Simulation summary

compound; symmetry; case; theory; remark; result; experiment
monoclinic La2TaSbO8; Cm, #8; biaxially strained by +2% in the (010) plane, cell otherwise fixed; HSE06+D3(BJ); doubtful: it includes the strain energy of another functional's geometry; E_strain 17.82 meV per atom; -
cubic indium aluminum oxide (InAlO3); Pm-3m, #221; with the lattice vectors of LaAlO3; PBEsol; without LO-TO splitting; top zone-centre optical mode 689 cm⁻¹; -
tetragonal ordered Ga0.8Al0.2Sb; I-4, #82; -; PBE; -; calculated VBM–CBM gap 0.38 eV; Ga0.8Al0.2Sb (alloy, F-43m): band gap = 0.94 eV (300 K, cast ingot, p-type 8.6e17 to 2.8e18 cm-3, optical)
rhombohedral iron tin silicide (Fe3SnSi); R3m, #160; -; PET-OMat-S (machine-learned potential); -; single-crystal elastic constant C44 48.40 GPa; -
SnSeTe; -; atomically thin sheet; PBEsol; doubtful; work function 5.28 eV; -
monoclinic PdRhCo4Pt2 intermetallic; P2/m, #10; -; WC; -; "density of states within about 0.2 eV of the Fermi energy 1.108 states/eV per atom; DOS spin polarization near E_F -57.80 %; maximum site-projected spin moment 1.898 Bohr magnetons"; -
orthorhombic Hf3SiO8; Immm, #71; -; SCAN; -; harmonic mean of the directional hole effective masses 1.739 m₀; -
orthorhombic lithium bismuth titanium oxide (LiBiTi2O6); Pmm2, #25; uniaxial strain ε = +2.4% along [100]; PBE; -; calculated VBM–CBM gap 2.68 eV; -
tetragonal iron nickel silicide (FeNiSi4); P4/mmm, #123; -; PET-OMat-S (machine-learned potential); -; "single-crystal elastic constant C44 54.30 GPa; isotropic Poisson ratio (VRH) 0.365; isotropic aggregate V_P 6.446 km/s; polycrystalline transverse sound velocity 2.975 km/s; Debye temperature from elastic constants 424.2 K"; -
GeSi2N4; Imma; -; HSE06@PBE; -; calculated VBM–CBM gap 3.04 eV; -
monoclinic scandium tantalum oxide (ScTaO4); P2_1, #4; uniaxial strain ε = -0.5% along [100]; PET-MAD-S 1.6 (machine-learned potential); -; "E_strain 0.227 meV per atom; σ (uniaxial, tension positive) -1.330 GPa"; -
tetragonal SiS2; -; with the lattice vectors of GeS2; PBE; -; min. optical phonon freq. at Γ (imag. as negative) 101.9 cm⁻¹; -
cubic NiCu2Al intermetallic; F-43m, #216; pressure: 1.5 GPa; rVV10; -; calculated VBM–CBM gap 0.00 eV; -
MnS; P63/mmc; -; SevenNet-l3i5 (machine-learned potential); -; volume 16.8 Å^3/atom; MnS (F-43m): volume = 21.95 Å³/atom (diffraction)
tetragonal iron zirconium silicide (Fe2ZrSi2); I4/mmm, #139; biaxially strained by +2.4% in the (001) plane, cell otherwise fixed; MACE-MPA-0 (machine-learned potential); -; "E_strain 16.03 meV per atom; mean in-plane stress σ_∥ (positive = tensile) 7.396 GPa"; -
scheelite-type AgReO4; -; -; PBEsol; -; electron effective mass m* 0.93 m₀; -
W3MoO12; P4mm; +1.5% biaxial strain in the (001) plane; PBEsol; -; mean in-plane stress σ_∥ (positive = tensile) 6.817 GPa; -
orthorhombic NiAuSn8 intermetallic; C222, #21; -2.4% (100) biaxial strain; PBE; -; density of states within about 0.2 eV of the Fermi energy 0.374 states/eV per atom; -
hexagonal CoCu intermetallic; P6_3/mmc, #194; -; PBEsol; doubtful: it includes the strain energy of another functional's geometry; E_f 0.17 eV per atom; -
L12 Fe3Ga; -; +3% strain along the [001] axis, no transverse cell relaxation; PET-OMat-S (machine-learned potential); -; "E_strain 5.166 meV per atom; σ (uniaxial, tension positive) 4.569 GPa"; -
tetragonal ScAsGa4Al2N8; I-4m2, #119; with the lattice vectors of ScInGa4Al2N8; PBE; -; density of states within about 0.4 eV of the Fermi energy 0.070 states/eV per atom; -
wurtzite InN; P63mc; -; SCAN; doubtful: the gap is so narrow that the bands may be crossed or inverted; calculated direct band gap 0.032 eV; band gap = 0.7 eV (300 K, direct)
rhombohedral ordered CdS0.5Se0.5; R3m, #160; -; LDA; -; volume 25.7 Å^3/atom; -
ZrTaCN; P4/mmm; -; PBEsol; -; Debye temperature from elastic constants 618.2 K; -